Computed values

r²SCAN gives neutral Va<sub>Al</sub> (site 5 of 7) in CoAl<sub>3</sub> (P-1) (32-atom simulation cell, Co-rich chemical potentials) an energy of formation of 1.2 eV.
HISS predicts that FeAu4 (I4/mmm) has a total magnetic moment per atom of 0.7 Bohr magnetons per atom. Experimentally, FeAu4 (alloy, Fm-3m) has a saturation moment per atom of 0.52 μB (saturation magnetisation at 5 K).
MACE-MPA-0+D3(BJ) (machine-learned potential) predicts that Sb<sub>6</sub>Se<sub>6</sub>TeS<sub>2</sub> (Cm) has a K<sub>0</sub> of 33 GPa.
r2SCAN+SOC predicts that the (100) surface plane of HgTl<sub>4</sub>S<sub>2</sub> (P-1) (d<sub>slab</sub> = 7.8 Å) (remark: doubtful: it includes the strain energy of another functional's geometry) has a surface formation energy of 0.2 J/m2.
r2SCAN+rVV10 gives neutral Au<sub>i</sub> in Hf<sub>4</sub>AuS<sub>8</sub> (I-4m2) (26-atom supercell) a mean density of states in a window of roughly ±0.4 eV centred on E<sub>F</sub> of 0.324 states/eV per atom.
r²SCAN gives the (10-10) surface plane of YbPdPb (P-62m) (d<sub>slab</sub> = 6.8 Å) an electron work function of 3.3 eV.
HSE predicts that the (110) surface plane of Ba<sub>4</sub>SbBr<sub>5</sub> (C2/m) (d<sub>slab</sub> = 14.2 Å) has a computed band gap of 2.1 eV.
PBEsol+DMFT predicts that the (11-20) surface plane of FePtPdNi (R3m) (d<sub>slab</sub> = 4.0 Å) has a computed band gap of 0.0 eV.
GGA-PBEsol gives a (110) slab of RuB<sub>2</sub> (thickness ≈ 7 Å, Al substituted for the outermost B) a mean density of states in a window of roughly ±0.2 eV centred on E<sub>F</sub> of 0.213 states/eV per atom.
DFT-LDA gives the (100) surface plane of Ag<sub>5</sub>Cu<sub>3</sub> (C2/m) (d<sub>slab</sub> = 13.5 Å) a mean density of states in a window of roughly ±0.2 eV centred on E<sub>F</sub> of 0.314 states/eV per atom.
r2SCAN+D3(BJ) gives the (100) surface of CaSc2Zn9 (C2/m) (4.3 Å film) an electron work function of 3.9 eV.
r²SCAN predicts that La2Pt2NiPd7 (C2/m) has a polycrystalline shear wave velocity of 2.171 km/s and a Debye temperature from elastic wave velocities of 277.0 K.
PET-OMat-S (machine-learned potential) predicts that Rh<sub>3</sub>NiGa<sub>2</sub> (P4/mmm) has a lowest ω<sub>opt</sub>(Γ) (< 0 if imaginary) of 86.41 cm-1.
r²SCAN predicts that Ni substituting for Fe in Mn3FeAl4 (P4/mmm) (1 in 4) (remark: doubtful) has a mean density of states in a window of roughly ±0.4 eV centred on E<sub>F</sub> of 0.530 states/eV per atom, a spin polarisation near the Fermi level of -34.63 %, a total magnetic moment per cell of 30.1 Bohr magnetons and a largest local magnetic moment (spin contribution) of 2.741 Bohr magnetons.
r²SCAN predicts that neutral Pt<sub>Nb</sub> (site 2 of 5) in Nb<sub>14</sub>VPt (P4/mmm) (32-atom supercell) has an average outward breathing displacement of the defect's nearest neighbours of -0.015 Å and a largest atomic shift in the host crystal of 0.071 Å.
HSEsol gives the (001) surface plane of wolframite InTaO<sub>4</sub> (d<sub>slab</sub> = 7.8 Å) an E<sub>vac</sub> − E<sub>CBM</sub> of 3.6 eV.